1. Cs3BaMg2F9 (space group P-3m1): HSE06 theoretical energy gap 8.82 eV
2. tetragonal Bi₂PuO₄Te (space group P4/mmm): r²SCAN theoretical energy gap 0.00 eV
3. triclinic C₁₁H₁₂CoN₂O₄ (space group P1̄): HSE06 theoretical energy gap 4.48 eV
4. BaGeO2(OH)2 (space group Cc): HSE06 theoretical energy gap 5.87 eV
5. monoclinic Sr₂CoF₆ (space group P2₁/c): HSE06 theoretical energy gap 5.07 eV
6. cubic Nb₃Al₂N (space group P4₁32): r²SCAN theoretical energy gap 0.00 eV; vs experiment: band gap = 0 eV (A13, a metal, no gap)
7. monoclinic CrNbO₄ (space group C2/m): HSE06 theoretical energy gap 3.66 eV; vs experiment: CrNbO4 (alloy, P42/mnm): band gap = 2.39 eV (UV-vis diffuse reflectance)
8. triclinic C₄H₆N₂O₄S (space group P1̄): HSE06 theoretical energy gap 3.87 eV
9. monoclinic Sr₂CePtO₆ (space group C2/m): HSE06 theoretical energy gap 3.18 eV
10. monoclinic Ba₂TbAg₅S₆ (space group C2/m): HSE06 (remark: 4f levels left out) theoretical energy gap 2.20 eV
11. tetragonal Sr₂Rh₄SnGe₃ (space group P4̄m2): HSE06 theoretical energy gap 0.00 eV
12. monoclinic CeErS₃ (space group P2₁/m): HSE06 (remark: 4f levels left out) theoretical energy gap 1.36 eV; vs experiment: CeErS3 (Pnma): band gap = 1.3 eV (diffuse reflectance)